PBEsol run on trigonal PtSeTe [P3m1, #156], free-standing 2D crystal, thickness 1 layer (remark: doubtful) finished: electron affinity χ = 4.68 eV
PBEsol run on hexagonal Ti2Zr [P6/mmm, #191], neutral Ti vacancy, supercell size: 36 atoms finished: N(E) within ~0.4 eV of EF = 1.189 states/eV per atom
revPBE run on monoclinic PtFeSi2 [P21, #4], (001) facet, t_film = 4.7 Å (remark: doubtful: the gap is so narrow that the bands may be crossed or inverted) finished: calculated band gap = 0.03 eV
PBE+D3(BJ) run on Mo2SSe2Te [P3m1], neutral Se vacancy (site 2 of 2), 24-atom cell (remark: doubtful) finished: net spin magnetisation per cell = 0.123 μB, largest local magnetic moment (spin contribution) = 0.032 μB
PBE+D2 run on trigonal MoSeTe [P-3m1, #164], free-standing 2D crystal, 3 ML (remark: doubtful) finished: electron affinity χ = 4.42 eV
HSE06 run on monoclinic InSc5N6 [P2/m, #10] finished: calculated max. energy gap near EF = 1.583 eV, calculated energy of the lowest unoccupied state relative to the highest occupied state = 1.583 eV
PBEsol run on trigonal Ga2InScO6 [P-3m1, #164], neutral interstitial Sc, 30-atom supercell, referenced to the pure elements finished: defect formation energy = 2.96 eV
PBE+D3(BJ) run on 2H-WS2 [P63/mmc], V substituting for W, under +2.4% of biaxial strain in the (0001) plane, 1 in 8 finished: lattice constant a = 3.229 Å, lattice constant c = 11.90 Å, mean dopant–neighbour distance over the 6 closest atoms = 2.375 Å, relative change in mean atomic volume = -1.105 %
PET-MAD-S 1.6 (machine-learned potential) run on hexagonal Ge3Sn3N8 [P-6, #174] finished: volume = 14.3 Å³ per atom
PBEsol run on BiSbTe3, neutral Te on the Sb site in a sheet, supercell size: 20 atoms (remark: doubtful) finished: electron work function = 4.52 eV
GLLB-SC run on geikielite (MgTiO3) [R-3], (0001) surface, 9.2 Å film finished: calculated band gap = 6.13 eV; vs expt.: bulk MgTiO3 (geikielite, R-3): band gap = 3.7 eV
revPBE run on B1 potassium hydride, (001) facet, t_film = 5.6 Å finished: ionization potential (IP) = 3.70 eV
r²SCAN run on tetragonal CoTiZrSi2 [I-4m2, #119], neutral Co vacancy, 25-atom supercell, referenced to the pure elements (remark: doubtful: it includes the strain energy of another functional's geometry) finished: defect formation energy = 2.10 eV
r2SCAN+rVV10 run on IrCoGeSi [P21], (100) surface, 4.6 Å film finished: N(E) within ~0.2 eV of EF = 0.493 states/eV per atom
PBEsol run on beta-SrSi2 [I41/amd], (110) surface, 6.2 Å film finished: mean NN distance = 2.594 Å, separation of the film's two opposite outermost atomic planes = 4.735 Å, minimum distance between any two atoms = 2.303 Å
TPSS run on monoclinic Ta2AsPO10 [C2, #5] (remark: doubtful: it includes the strain energy of another functional's geometry) finished: formation energy referenced to the C2/c phases of TaPO5 and TaAsO5 = 4.897 meV/atom
PBE+D3 run on stishovite (SiO2) [P42/mnm] finished: calculated max. energy gap near EF = 5.299 eV, calculated energy of the lowest unoccupied state relative to the highest occupied state = 5.299 eV; vs expt.: optical gap = 8.75 eV (single crystal, 290 K, optical absorption threshold)
PBE run on tetragonal YGe2TaO8 [I-4m2, #119] (remark: doubtful) finished: conduction-band effective mass = 0.46 m0
PBE run on trigonal NaK2Cl3 [P-3m1, #164], neutral interstitial K, 24-atom supercell under -1.2% (0001) biaxial strain ({111} of the parent cubic lattice), pure-element chemical potentials finished: defect formation energy = 2.16 eV
LDA run on hexagonal GaMn3 [P63/mmc, #194], (0001) facet, t_film = 8.1 Å finished: electron work function = 5.06 eV
r2SCAN+D3(BJ) run on monoclinic ZrHf3S5Se3 [Pm, #6], free-standing 2D crystal, thickness 1 layer finished: mean NN distance = 2.570 Å, geometric thickness (center to center of the outermost atoms) = 3.248 Å, lattice constant a = 3.687 Å, unit cell dimension b = 12.75 Å
LDA run on orthorhombic GaAlIn4As6 [C222, #21] (remark: doubtful: it includes the strain energy of another functional's geometry) finished: formation energy referenced to the I-4m2 phases of In2GaAs3 and In2AlAs3 = 1.366 meV/atom
PBE+D3(BJ) run on monoclinic Ga8P7Sb [Cm, #8] finished: ΔHf = -0.32 eV atom⁻¹
r2SCAN+rVV10 run on rhombohedral Ga2In2Se3Te [R3m, #160], neutral interstitial Ga, 32-atom supercell, referenced to the pure elements finished: defect formation energy = 1.48 eV